Simulation summary

crystal, symmetry, theory, energy of formation [eV/atom], lab value
L12 Ni3Si, -, HSE06+D3, -0.5, formation enthalpy = -149.1 kJ/mol (298 K)
monticellite (CaMgO4Si), #62, r2SCAN+D4, -3.3, "formation enthalpy = -2251 kJ/mol (monticellite, 298 K)"
CsLu7Se11, Cmce, vdW-DF-cx, -1.8, -
AlSb, #216, PBE, -0.2, "formation enthalpy = -50.2 kJ/mol, or -0.26 eV/atom (zincblende, 300 K)"
palmierite-type O8P2Sr3, -, PBEsol, -3.0, formation enthalpy = -985.4 kcal/mol (298 K)
Ti5Si3, P63/mcm, optB86b-vdW, -0.8, formation enthalpy = -579.8 kJ/mol (298 K)
sursassite Al3H3Mn2O14Si3, -, B3LYP, -2.6, -
monoclinic Ga2S3, Cc, BEEF-vdW, -0.7, formation enthalpy = -516.3 kJ/mol (298 K)
Pd2ZrIn, Fm-3m, "PET-MAD (a learned potential that was trained on r2SCAN), at its own relaxed structure and not DFT's", -0.8, -
EuKPSe4, #11, r2SCAN+rVV10, -1.2, -
PbSe2Ta, #187, OFR2, -0.7, -
Cr23C6, Fm-3m, vdW-DF-cx, -0.1, formation enthalpy = -328.44 kJ/mol (298 K)
Cd2Sb2Sr, #164, SCAN, -0.6, -
C15 Cr2Zr, -, B3LYP, 0.1, -
BaCu2GeS4, #152, vdW-DF-cx, -0.9, -
antifluorite Mg2Si, -, AM05, -0.1, "formation enthalpy = -67 kJ/mol, or -0.23 eV/atom"
MnP-type IrSi, #62, LAK, -0.7, "formation enthalpy = -128.8 kJ/mol (powder, high-temperature direct synthesis calorimetry)"
Co2Sc, #227, BEEF-vdW, -0.3, "formation enthalpy = -97.49 kJ/mol (powder, direct synthesis calorimetry)"
β-NaFeO2-type GeN2Zn, -, PBE0, -0.3, -
beta-MnS, #216, r2SCAN+rVV10, -1.1, "formation enthalpy = -47.6 kcal/mol (β, sphalerite, 298 K)"
LiLuF4, I41/a, vdW-DF3-opt2, -3.9, -
AuCu3-type Al3U, -, r2SCAN+D3, -0.2, "formation enthalpy = -108 kJ/mol (L12, 298 K)"
L21 GeMnRu2, -, optB88-vdW, -0.2, -
antifluorite K2Te, -, r2SCAN0, -1.3, -